rock-salt RbF (Fm-3m) by PBEsol -> direction-averaged optical dielectric constant 2.144, direction-averaged n(0) 1.464, signed birefringence (n<sub>ε</sub> − n<sub>ω</sub>) 0.000; vs experiment: electronic permittivity = 1.93 (293 K), refractive index = 1.397 (at 589 nm)
CuFeS<sub>2</sub> (#82), under uniaxial strain of +4.5% in the [001] direction by PBEsol -> a 5.056 Å, c lattice constant 10.65 Å, mass density 4.478 g/cm^3, mean nearest-neighbour distance 2.213 Å, shortest S–neighbor distance in the first coordination shell 2.198 Å, maximum first-shell S–neighbour separation r<sub>max</sub> 2.260 Å; vs experiment: unstrained CuFeS2 (tetragonal, I-42d): density = 4.2 g/cm³ (298 K)
B20 MnSi (P213) by r2SCAN -> C<sub>44</sub> 94.41 GPa, maximum atom-resolved spin moment 2.272 μB, VRH Poisson's ratio 0.261, isotropic aggregate V<sub>P</sub> 7.486 km s⁻¹, v<sub>t</sub> (polycrystal) 4.256 km s⁻¹, elastic-constant Debye temperature T<sub>D</sub> 618.1 K; vs experiment: C44 = 126.4 GPa (cubic B20, single crystal, 34 K, resonant ultrasound spectroscopy), ordered moment = 0.4 μB (for Mn, roughly, in the limit of 0 K), Debye temperature = 660 K (B20, from elastic constants)
Ti<sub>4</sub>GaC<sub>2</sub>Se (#187) by MACE-MPA-0 (machine-learned potential) -> bulk modulus 154 GPa
Ba<sub>3</sub>Cr<sub>2</sub>O<sub>8</sub> (#166), +0.75% (10-10) biaxial strain by r2SCAN (remark: doubtful: the cell's symmetry or starting geometry may have kept it from a lower structure) -> electronic DOS in a window of about ±0.4 eV centered on the Fermi energy 0.398 states/eV per atom, spin polarization near E<sub>F</sub> 100 %, maximum atom-resolved spin moment 0.787 μB, energy relative to the unstrained structure 0.731 meV atom⁻¹
ordered PtS<sub>1.5</sub>Te<sub>0.5</sub> (#2), under 0.5 GPa by PBEsol -> electronic DOS in a window of about ±0.4 eV centered on the Fermi energy 0.249 states/eV per atom
SbCl<sub>5</sub> (#194) by MS0 -> effective mass of electrons 0.57 m₀
TiCoFe<sub>4</sub> (#216) by vdW-DF2 (remark: doubtful) -> heat of formation -0.09 eV per atom
MnFe<sub>2</sub>Al<sub>3</sub> (#123) by PBEsol -> cell volume per atom 11.9 Å³ per atom
Sn4Si3 (R3m) by r2SCAN -> a 4.300 Å, c lattice constant 74.26 Å, mass density 4.685 g/cm^3, mean nearest-neighbour distance 2.597 Å, shortest Sn–neighbor distance in the first coordination shell 2.599 Å, maximum first-shell Sn–neighbour separation r<sub>max</sub> 2.829 Å
Cs<sub>2</sub>HI (#127), -0.5% (001) biaxial strain by HSE06@PBE -> calculated minimum direct energy gap 3.926 eV
KNbS<sub>3</sub> (#38), uniaxially strained by -3.6% along [001], zero transverse strain by PBEsol (remark: doubtful: the k-mesh, or the interpolation on it, may be too coarse) -> energy relative to the unstrained structure 6.569 meV atom⁻¹
Sr<sub>2</sub>SnBr<sub>8</sub> (#12) by PET-MAD-S 1.6+D3(BJ) (machine-learned potential) -> cell volume per atom 32.9 Å³ per atom
MoW<sub>8</sub> (#139) by r2SCAN -> cell volume per atom 15.9 Å³ per atom
AuAg<sub>8</sub> (#139) by PBEsol -> heat of formation -0.02 eV per atom
AgNa4Cl5 (Immm), on the lattice of KNa4Cl5 by r2SCANh -> calculated minimum direct energy gap 4.290 eV